{"compound": "MnP-type nickel germanide", "system": "-0.8% [100] uniaxial strain", "method": "GGA-PBE", "atomic volume [Å^3/atom]": 13.7, "measured": "unstrained NiGe (Pnma): volume = 13.40 Å³/atom (diffraction)"}
{"compound": "SnO", "space_group": "Cmc21", "system": "at 6 GPa", "method": "rev-vdW-DF2", "atomic volume [Å^3/atom]": 15.5, "measured": "SnO (Cmc21) at ambient pressure: volume = 19.88 Å³/atom (diffraction)"}